Crystal; Symmetry; System; Method; Cell volume per atom [A^3/atom]; experimental value
triclinic PtZr3B3; P1; -; DFT-r2SCAN; 14; -
monoclinic AlTaCu2; Cm; -; DFT-r2SCAN; 14; -
Ta2Zn4N; P3; -; DFT-PBEsol; 14; -
tetragonal IrLaCl; P4/nmm; -; r2SCAN+rVV10; 23; -
trigonal FeMn3Ge3; P-31m; -; DFT-r2SCAN; 15; -
beta-tin Ge; I41/amd; -; DFT-r2SCAN; 19; Ge (Fd-3m): volume = 22.64 Å³/atom (298 K, diffraction)
VGa; P4/mmm; no spin; DFT-r2SCAN; 14; -
tetragonal Ti4CO2; I4/mmm; -; r2SCAN+rVV10; 11; -
monoclinic SrCoO5As; C2/c; -; r2SCAN+U; 13; -
monoclinic InGeSb; C2/m; -; r2SCAN+rVV10; 30; -
orthorhombic CdCs2Ge4; Fddd; -; DFT-r2SCAN; 38; -
B2 CuPd; Pm-3m; -; DFT-r2SCAN; 13; volume = 13.34 Å³/atom (diffraction)
tetragonal LiRbS; P4/nmm; -; DFT-r2SCAN; 24; volume = 23.67 Å³/atom (diffraction)
trigonal WInFeO6; P312; -; r2SCAN+U; 12; -
rocksalt MgO; -; -; DFT-r2SCAN; 9; volume = 9.33 Å³/atom (diffraction)
LuZrMnB6; P6mm; -; DFT-r2SCAN; 10; -
monoclinic Sb2SiS5; P21/c; -; r2SCAN+rVV10; 27; -
monoclinic Ti2CoY2N5; C2/m; -; DFT-r2SCAN; 14; -
trigonal Zr9C; P-3m1; -; DFT-r2SCAN; 22; -
trigonal Mg3Sr2S5; P3; -; DFT-r2SCAN; 22; -
monoclinic WTa2O7; P21/c; -; r2SCAN+rVV10; 12; -
orthorhombic Ti3ScN5; Cmcm; -; DFT-r2SCAN; 10; -
LaAgRuO4; P21/c; -; DFT-r2SCAN; 14; -
CdBr3Cl2; P-1; -; r2SCAN+rVV10; 30; -
monoclinic MoNbCo2S6; C2/m; -; r2SCAN+rVV10; 16; -
BiCuInSe4; R3m; -; r2SCAN+rVV10; 25; -
Ba3CS; C2/m; -; DFT-r2SCAN; 40; -
rhombohedral VN; R-3m; -; DFT-PBEsol; 8; VN (Fm-3m): volume = 8.77 Å³/atom (diffraction)
rhombohedral TiRhS3; R-3; -; r2SCAN+rVV10; 17; -
TiTeF8; Pca21; -; r2SCAN+rVV10; 15; -
tetragonal CoV2H6; I4/mmm; -; DFT-r2SCAN; 6; -
BiV2O5; P21/c; -; r2SCAN+U; 12; -